6H-CsMnF3: calculated and measured properties

Lattice constant a. Calculations give 6.327 Å with PBE+U. Measurements give 6.23 Å (hexagonal BaTiO3 type (CsMnF3 I), powder, X-ray diffraction), 6.213 Å (hexagonal BaTiO3 type (CsMnF3 I), single crystal, X-ray diffraction), 6.22 Å (hexagonal BaTiO3 type (CsMnF3 I), single crystal, X-ray diffraction) and 6.21 Å (6H, X-ray diffraction).

Lattice constant c. Calculations give 15.36 Å with PBE+U. In the lab it is 15.074 Å (6-layer polytype, single crystal, single-crystal X-ray diffraction).

Curie-Weiss temperature. Calculations give -70 K with r2SCAN+U. Experiment gives -91 K.

Néel temperature. Calculations give 42 K with r2SCAN+U. Experiment gives 53.5 K (initial magnetic susceptibility) and 53.6 K.